Benchmark for Bi4Ta3O14 (C2/c)

### Volume
| source | value | notes |
|---|---|---|
| DFT-r2SCAN | 14.02 Å³/atom | calculated |
| lab | 14.08 Å³/atom | 293 K, diffraction |